{"formula": "orthorhombic ordered Ga₀.₅Al₀.₅As₀.₇₅P₀.₂₅", "sg": "Fmm2, orthorhombic", "xc": "DFT-PBE", "isotropic aggregate VS [km/s]": 3.222, "Debye temperature from elastic constants [K]": 374.8}
{"formula": "cubic C₃Si₅", "sg": "P-43m, cubic", "xc": "MEAM (force field)", "isotropic aggregate VS [km/s]": 5.468, "Debye temperature from elastic constants [K]": 773.3}
{"formula": "monoclinic magnesium titanium trioxide (MgTiO₃)", "sg": "C2/m, monoclinic", "xc": "DFT-PBE", "isotropic aggregate VS [km/s]": 4.058, "Debye temperature from elastic constants [K]": 591.3, "observed": "MgTiO3 (R-3): Debye temperature = 687 K (from elastic constants, from the density and sound velocities measured by Liebermann); MgTiO3 (ilmenite structure, R-3): transverse speed of sound = 4.49 km/s (polycrystal)"}
{"formula": "Cd2Zn2Se3S", "sg": "Fmm2", "xc": "Stillinger-Weber (force field)", "isotropic aggregate VS [km/s]": 2.478, "Debye temperature from elastic constants [K]": 283.6}
{"formula": "monoclinic As₂Ga₆P₃Sb", "sg": "Pm, monoclinic", "xc": "GFN1-xTB (tight binding)", "isotropic aggregate VS [km/s]": 2.674, "Debye temperature from elastic constants [K]": 307.8}
{"formula": "tetragonal ordered Mg₀.₅Zn₀.₅O", "sg": "P4/mmm, tetragonal", "xc": "DFT-PBE", "isotropic aggregate VS [km/s]": 4.160, "Debye temperature from elastic constants [K]": 641.3}
{"formula": "orthorhombic N₂Na₃O₆P", "sg": "Imm2, orthorhombic", "xc": "DFT-PBEsol", "isotropic aggregate VS [km/s]": 2.182, "Debye temperature from elastic constants [K]": 300.7}
{"formula": "cubic ordered YbSe₀.₇₅S₀.₂₅", "sg": "Pm-3m, cubic", "xc": "DFT-r2SCAN", "isotropic aggregate VS [km/s]": 2.349, "Debye temperature from elastic constants [K]": 267.7}
{"formula": "cubic Fe-W compound FeW₃", "sg": "Fm-3m, cubic", "xc": "MACE-MPA-0 (machine-learned potential)", "isotropic aggregate VS [km/s]": 2.431, "Debye temperature from elastic constants [K]": 329.4}
{"formula": "luzonite-type In₀.₂₅Ga₀.₇₅N", "xc": "GFN1-xTB (tight binding)", "isotropic aggregate VS [km/s]": 2.809, "Debye temperature from elastic constants [K]": 389.0}
{"formula": "monoclinic Hg₇SSeTe₅", "sg": "Cm, monoclinic", "xc": "Stillinger-Weber (force field)", "isotropic aggregate VS [km/s]": 1.391, "Debye temperature from elastic constants [K]": 147.4}
{"formula": "rhombohedral aluminum indium oxide (AlInO₃)", "sg": "R3c, rhombohedral", "xc": "SevenNet-l3i5+D3(BJ) (machine-learned potential)", "isotropic aggregate VS [km/s]": 3.993, "Debye temperature from elastic constants [K]": 606.9}
{"formula": "Si5Ge3", "sg": "P-43m", "xc": "PET-OMAD-S (machine-learned potential)", "isotropic aggregate VS [km/s]": 3.645, "Debye temperature from elastic constants [K]": 437.5}
{"formula": "monoclinic AlCd₃GaO₈Sn", "sg": "Cm, monoclinic", "xc": "MACE-MPA-0 (machine-learned potential)", "isotropic aggregate VS [km/s]": 2.471, "Debye temperature from elastic constants [K]": 352.6}
{"formula": "cubic ordered Si₀.₈₇₅Ge₀.₁₂₅", "sg": "P-43m, cubic", "xc": "GFN1-xTB (tight binding)", "isotropic aggregate VS [km/s]": 4.229, "Debye temperature from elastic constants [K]": 497.8}
{"formula": "Sn2Si5C", "sg": "P-42m", "xc": "PET-OMat-S (machine-learned potential)", "isotropic aggregate VS [km/s]": 2.840, "Debye temperature from elastic constants [K]": 346.1}
{"formula": "In4As2PSb", "sg": "P-42m", "xc": "DFT-r2SCAN", "isotropic aggregate VS [km/s]": 2.238, "Debye temperature from elastic constants [K]": 240.8}
{"formula": "triclinic ordered Mg₀.₂₅Cd₀.₅Zn₀.₂₅Te₀.₂₅S₀.₇₅", "sg": "P1, triclinic", "xc": "PET-OMat-S (machine-learned potential)", "isotropic aggregate VS [km/s]": 2.118, "Debye temperature from elastic constants [K]": 238.6}
{"formula": "Ta8BC3", "sg": "P422", "xc": "MACE-MPA-0 (machine-learned potential)", "isotropic aggregate VS [km/s]": 2.615, "Debye temperature from elastic constants [K]": 369.1}
{"formula": "Al5SbPAs3", "sg": "Cm", "xc": "GFN1-xTB (tight binding)", "isotropic aggregate VS [km/s]": 2.695, "Debye temperature from elastic constants [K]": 319.9}
{"formula": "triclinic ordered Al₀.₂₅Ga₀.₇₅Te₀.₂₅Se₀.₂₅S₀.₅", "sg": "P1, triclinic", "xc": "SevenNet-l3i5 (machine-learned potential)", "isotropic aggregate VS [km/s]": 1.763, "Debye temperature from elastic constants [K]": 196.0}
{"formula": "tetragonal La-Sn-Pb compound La₈Sn₅Pb", "sg": "I-4, tetragonal", "xc": "MACE-MPA-0 (machine-learned potential)", "isotropic aggregate VS [km/s]": 1.863, "Debye temperature from elastic constants [K]": 190.3}
{"formula": "orthorhombic ordered In₀.₅Ga₀.₅P₀.₅As₀.₅", "sg": "I2₁2₁2₁, orthorhombic", "xc": "SevenNet-0 (machine-learned potential)", "isotropic aggregate VS [km/s]": 2.275, "Debye temperature from elastic constants [K]": 259.9}
{"formula": "rhombohedral ordered Al₀.₅In₀.₅GaS₃", "sg": "R3, rhombohedral", "xc": "PET-OMat-S (machine-learned potential)", "isotropic aggregate VS [km/s]": 2.502, "Debye temperature from elastic constants [K]": 311.6}